First-principles data

r2SCAN run on AgLi (No. 221), at the lattice parameters of MgAg finished: density of states within about 0.2 eV of the Fermi energy = 0.281 states/eV per atom, isotropically averaged Drude plasma energy = 7.022 eV, (ρλ)_avg over directions = 11.48 10⁻¹⁶ Ω m²
PBEsol run on Mg2Si (Fm-3m) finished: cell volume per atom = 21 Å³/atom [experiment: volume = 21.22 Å³/atom (diffraction)]